{"formula": "GaInN2", "sg": "#81", "xc": "r2SCAN", "cell volume per atom [Å3/atom]": 13}
{"formula": "Cu2LuDyO4", "sg": "#166", "xc": "optB86b-vdW", "cell volume per atom [Å3/atom]": 15}
{"formula": "CsB2C12", "sg": "#175", "xc": "r2SCAN", "cell volume per atom [Å3/atom]": 16}
{"formula": "Mo2Sc3Si3", "sg": "#193", "xc": "r2SCAN", "cell volume per atom [Å3/atom]": 17}
{"formula": "Ba8Ti6O21", "sg": "#129", "xc": "r2SCAN+U+rVV10", "cell volume per atom [Å3/atom]": 14}
{"formula": "AlSr4Ba2SiO9F", "sg": "#82", "xc": "r2SCAN", "cell volume per atom [Å3/atom]": 15}
{"formula": "AlIn3N4", "sg": "#121", "xc": "r2SCAN+rVV10", "cell volume per atom [Å3/atom]": 14}
{"formula": "BiSr2I", "sg": "#141", "xc": "r2SCAN+rVV10", "cell volume per atom [Å3/atom]": 40}
{"formula": "NiPd2Te2", "sg": "P321", "xc": "r2SCAN", "cell volume per atom [Å3/atom]": 20}
{"formula": "Mo3Se4", "sg": "#148", "measured": "volume 21.06 Å³/atom (diffraction)", "xc": "r2SCAN", "cell volume per atom [Å3/atom]": 22}
{"formula": "Pd7Mn2I", "sg": "#139", "xc": "r2SCAN", "cell volume per atom [Å3/atom]": 17}
{"formula": "Sc2GdK3O6", "sg": "#12", "xc": "r2SCAN", "cell volume per atom [Å3/atom]": 15}
{"formula": "Cs5Ge3", "sg": "#117", "xc": "r2SCAN", "cell volume per atom [Å3/atom]": 66}
{"formula": "AuPr18Cs17S36", "sg": "#38", "xc": "HSEsol", "cell volume per atom [Å3/atom]": 31}
{"formula": "CuLi2AsS4", "sg": "#82", "xc": "r2SCAN", "cell volume per atom [Å3/atom]": 20}
{"formula": "Mg15AlTe8Se8", "sg": "Cm", "xc": "HSEsol", "cell volume per atom [Å3/atom]": 29}
{"formula": "Re3C2", "sg": "#166", "xc": "r2SCAN", "cell volume per atom [Å3/atom]": 11}
{"formula": "CaF2-type CoSi2", "measured": "volume 12.87 Å³/atom (diffraction)", "xc": "r2SCAN", "cell volume per atom [Å3/atom]": 13}
{"formula": "Th3As4", "sg": "#220", "xc": "LDA", "cell volume per atom [Å3/atom]": 24}
{"formula": "Bi2LiNaO6", "sg": "#146", "xc": "HSE06", "cell volume per atom [Å3/atom]": 14}
{"formula": "Tl2YScTe4", "sg": "R-3m", "xc": "r2SCAN+rVV10", "cell volume per atom [Å3/atom]": 33}
{"formula": "Y2SiAs4F30", "sg": "#12", "xc": "r2SCAN", "cell volume per atom [Å3/atom]": 13}
{"formula": "KTeO3", "sg": "#225", "xc": "r2SCAN+rVV10", "cell volume per atom [Å3/atom]": 13}
{"formula": "BiBaRbF6", "sg": "#8", "xc": "r2SCAN+U", "cell volume per atom [Å3/atom]": 19}